Within DFT (r2SCAN), K3HSe2O8 (space group C2/m) is found to have a compression modulus of 26 GPa.
Within DFT (r2SCAN), Nb3Zn(111) (space group Pm-3n) is found to have a surface energy σ of 2.06 J/m².
Within DFT (r2SCAN), Sr2RhSe3F (space group Pc) is found to have an E_form of -2.04 eV/atom.
FeTe4 (space group Cmcm) was studied in r²SCAN+rVV10, where its theoretical density equals 7.10 g/cm^3, its ΔE vs. competing phases equals 185 meV per atom, its crystal binding energy relative to isolated atoms equals 2.86 eV/atom and its D(E_F) equals 0.57 per eV per atom.
La3CuO5 (space group P21/m) was studied in DFT (r2SCAN), where its mean atomic volume equals 16.9 Å^3/atom.
Mn5ZrO8 (space group C222_1) was studied in DFT (r2SCAN), where its mean atomic volume equals 11.7 Å^3/atom.
CaFe2O4 (space group P2_1) was studied in r²SCAN+U, where its total magnetic moment per atom equals 0.00 μB per atom.
LiCrSi2O6 (space group C2/c) was studied in r²SCAN+U+rVV10, where its mean atomic volume equals 10.1 Å^3/atom. In the lab, LiCrSi2O6 (C2/c) shows a volume of 10.15 Å³/atom (335 K, diffraction).
Within DFT (r2SCAN), NaCdP (space group P63/mmc) is found to have a total magnetic moment per atom of 0.00 μB per atom.
Within hybrid DFT (HSE06), BeIn2Si5S12 (space group P1) is found to have a computed energy gap of 3.55 eV.
Within r²SCAN+U, CoO2 (space group Pbcn) is found to have an E_form of -0.88 eV/atom.
GaZrO3 (space group P2_1/c) (nonmagnetic calculation) was studied in DFT (r2SCAN), where its theoretical density equals 5.54 g/cm^3 and its crystal binding energy relative to isolated atoms equals 6.34 eV/atom.
LaBiSnS5 (space group Pnnm) was studied in r²SCAN+rVV10, where its theoretical density equals 5.78 g/cm^3, its ΔE vs. competing phases equals 38 meV per atom and its crystal binding energy relative to isolated atoms equals 4.32 eV/atom.
MoNi2Si2 (space group P2_1/m) was studied in DFT (r2SCAN), where its E_form equals -0.43 eV/atom.
BaSe3 (space group P-421m) was studied in DFT (r2SCAN), where its theoretical density equals 5.36 g/cm^3, its ΔE vs. competing phases equals -20 meV per atom and its crystal binding energy relative to isolated atoms equals 3.65 eV/atom. When BaSe3 (P-421m) is measured, the density is 5.52 g/cm³ (BaS3 type, X-ray powder diffraction).
Mn2BiSb (space group Pnma) was studied in DFT (r2SCAN), where its theoretical density equals 7.96 g/cm^3, its ΔE vs. competing phases equals 4 meV per atom, its crystal binding energy relative to isolated atoms equals 2.96 eV/atom and its D(E_F) equals 0.42 per eV per atom.
Within DFT (r2SCAN), Pt8ReO4(PO4)(SO4)6 (space group P2) is found to have a ΔE vs. competing phases of 32 meV per atom.
Hf5C2 (space group I4_1/a) was studied in DFT (r2SCAN), where its mean atomic volume equals 17.5 Å^3/atom.
KLiLa5MoTc4O18 (space group Pc) was studied in hybrid DFT (HSE06), where its computed energy gap equals 1.76 eV.
Zr3N4 (space group Cmcm) was studied in hybrid DFT (HSE06), where its computed energy gap equals 0.71 eV. Measurements on Zr3N4 (cubic (c-Zr3N4), I-43d) find a band gap of 1.6 eV.
Within r²SCAN+U, V2O3 (space group Pna2_1) is found to have an energy of the lowest non-altermagnetic order relative to the lowest altermagnetic order of -7.5 meV per magnetic atom.
Within HSE06+D3, Sr4SnTe4Se (space group R3m) is found to have an E_form of -1.71 eV/atom.
TiIn (space group P4/mmm) was studied in DFT-PBEsol, where its compression modulus equals 110 GPa.
Within PET-OMat, harmonic, on a structure that the potential relaxed and DFT didn't, SrMnGeO5 (space group C2/c) is found to have a lowest zone-center optical phonon frequency (MLIP, imaginary shown as negative) of 61 cm-1, a highest zone-centre mode wavenumber from an ML force field neglecting LO/TO splitting of 742 cm-1, a lowest phonon frequency at cell-doubling wavevectors from a machine-learning potential (negative if imaginary) of 55 cm-1, an imaginary soft-mode frequency from an ML potential (most negative value, 0 if none) of 0 cm-1, an upper limit of the phonon spectrum predicted by an ML potential of 746 cm-1 and an average phonon frequency from a machine-learning interatomic potential of 356 cm-1.